Computed values

| formula | space group | system | functional | remark | result | observed |
|---|---|---|---|---|---|---|
| Ni2Al5 | C2/m | (100) surface, 8.9 Å film | r2SCAN+rVV10 | - | vacuum work function 4.11 eV | - |
| La4Ru2MnFeSi4 | I-42m | - | PBE | - | density of states within about 0.4 eV of the Fermi energy 0.830 states/eV per atom; spin polarisation near the Fermi level -21.77 %; maximum site-projected spin moment 2.289 μB; La2RuFeSi2–La2RuMnSi2 mixing energy (P-4m2 endmembers as reference) 3.435 meV/atom | - |
| zinc blende BP | - | (110) face, slab thickness = 6.4 Å | PBE | - | IP 5.77 eV | - |
| GeSi2N4 | P21/m | (010) surface, 7.4 Å film | PBE+D3(BJ) | doubtful: it includes the strain energy of another functional's geometry | surface energy σ 2.78 J/m2 | - |
| zinc-blende HgSe | F-43m | - | PBEsol | - | atomic volume 29.0 Å3/atom | volume 28.15 Å³/atom (diffraction) |
| β-MoSi2 | P6222 | neutral Si vacancy, 27-atom cell, Mo-rich | PBEsol | - | energy of formation 1.17 eV | - |
| SnCu | - | (10-10)-oriented slab, about 7 Å thick, with bismuth in place of the outermost tin | PBE | - | calculated energy band gap 0.00 eV | - |
| monoclinic ZrTi3N4 | C2/m | - | r2SCAN | - | atomic volume 10.2 Å3/atom | - |
| tetragonal ZnZr2 | I4/mmm | neutral Zn-site vacancy, Zn-rich limit, 27-atom supercell | LDA | - | energy of formation 1.49 eV | - |
| orthorhombic TiIrSi2 | Pmc2_1 | (010) face, slab thickness = 4.6 Å | vdW-DF-cx | - | vacuum work function 4.77 eV | - |
| monoclinic MoTe2 | - | free-standing 2D crystal, 1 monolayer | PBE+D3(BJ) | - | cleaving energy 0.58 J/m2 | - |
| orthorhombic ZrTiGe2O8 | Immm | neutral Ti antisite on the Zr site, supercell of 48 atoms | PBE0 | - | calculated widest DOS gap near the Fermi level EF 3.759 eV; calculated gap between the highest occupied and lowest unoccupied levels 3.759 eV | - |
| rhombohedral InSe | - | Cd at the In position (site 1 of 2), 1 out of 14 | r2SCAN+D3(BJ)-ATM | - | energy of substitution 0.87 eV | - |
| hexagonal Laves phase TaCr2 | - | - | PBEsol | - | density of states within about 0.4 eV of the Fermi energy 0.949 states/eV per atom | - |
| C15 Mg2La | Fd-3m | neutral La vacancy, 24-atom cell, La-rich | PET-OMat-S (machine-learned potential) | - | energy of formation 1.56 eV | - |
| trigonal GaBP2 | P3m1 | (11-20) face, slab thickness = 7.0 Å | HSE06 | - | E_vac − E_CBM 3.93 eV | - |
| tetragonal Nb2HfO6 | P4_2/mnm | (001) face, slab thickness = 4.5 Å | HSE06 | - | IP 5.56 eV | - |
| TiSnS2Se2 | C2/m | sheet, 1 layer | PBE+rVV10L | - | density of states within about 0.2 eV of the Fermi energy 0.217 states/eV per atom | - |
| rhombohedral CdHgTe2 | R3m | (11-20) face, slab thickness = 4.7 Å | r2SCAN | - | IP 5.41 eV | - |
| zircon-type ZrSiO4 | - | (110) face, slab thickness = 9.3 Å | PBE | - | IP 7.77 eV | - |
| tetragonal GaAl2As3 | I-4m2 | - | PBEsol+D3(BJ) | - | atomic volume 22.4 Å3/atom | - |
| orthorhombic Ba3Al2Si2 | Immm | - | PBEsol | - | density of states within about 0.2 eV of the Fermi energy 0.525 states/eV per atom | - |
| tetragonal BeZnSnGeP4 | I-4 | (100) face, slab thickness = 10.8 Å | revPBE | - | IP 4.63 eV | - |
| B20 NiSi | P213 | (001) surface, 9.0 Å film | SevenNet-0 (machine-learned potential) | - | surface energy σ 0.65 J/m2 | - |
| Sn3GeO8 | Pmmm | Bi substituting for Sn (site 3 of 3), 1 in 6 | PBEsol | doubtful: the moment doesn't fit the electron count, so bands are partly filled on this k-mesh | total magnetization of the cell 0.555 μB; maximum site-projected spin moment 0.065 μB | - |
| geikielite (MgTiO3) | R-3 | (0001) surface, 18.7 Å film | PBE | - | IP 4.26 eV | - |
| Ga2AlAsSb2 | P3m1 | - | PBE | without LO-TO splitting | highest phonon wavenumber at q = 0 (without LO–TO splitting) 343 cm⁻¹ | - |
| AgSe | - | (110)-oriented slab, about 10 Å thick, with sulfur in place of the outermost selenium | r2SCAN+SOC | - | density of states within about 0.2 eV of the Fermi energy 0.947 states/eV per atom | - |
| SnSiO4 | P-421m | (100) surface, 8.9 Å film | PW91 | - | E_vac − E_CBM 5.69 eV | - |
| tetragonal SnCuPF | P4/mmm | neutral Sn antisite on the Cu site, 32-atom supercell, referenced to the pure elements | PET-OMAD-S (machine-learned potential) | - | energy of formation -0.05 eV | - |
| monoclinic HfZrTi2Si4 | Pm | As at the Si position (site 3 of 4), 12.5% As doping | PBE | - | length of lattice vector a 5.167 angstrom; unit-cell edge length b 3.749 angstrom; lattice parameter c 6.775 angstrom; avg. dopant–NN distance (9 neighbors) 2.690 angstrom; change in cell volume per atom 0.851 % | - |
| K4Ta2Sb2O11N | Pm | far pair | B3LYP | doubtful | calculated widest DOS gap near the Fermi level EF 2.083 eV | - |